Calculations on TbPd2Cd4 in Fmmm with DFT-r2SCAN yield a volume of 20 Å³/atom.

Calculations on half-Heusler MnPdSb with DFT-PBE yield a volume of 20 Å³/atom. In the lab, MnPdSb (F-43m) shows a volume of 20.16 Å³/atom (diffraction).

With r²SCAN+rVV10, we obtain for Th2N2Te in I4/mmm a volume of 22 Å³/atom. As measured, it has a volume of 21.81 Å³/atom (diffraction).

With DFT-r2SCAN, we obtain for cubic YPb<sub>3</sub> in Pm-3m a volume of 29 Å³/atom. Measurements on it find a volume of 27.89 Å³/atom (diffraction).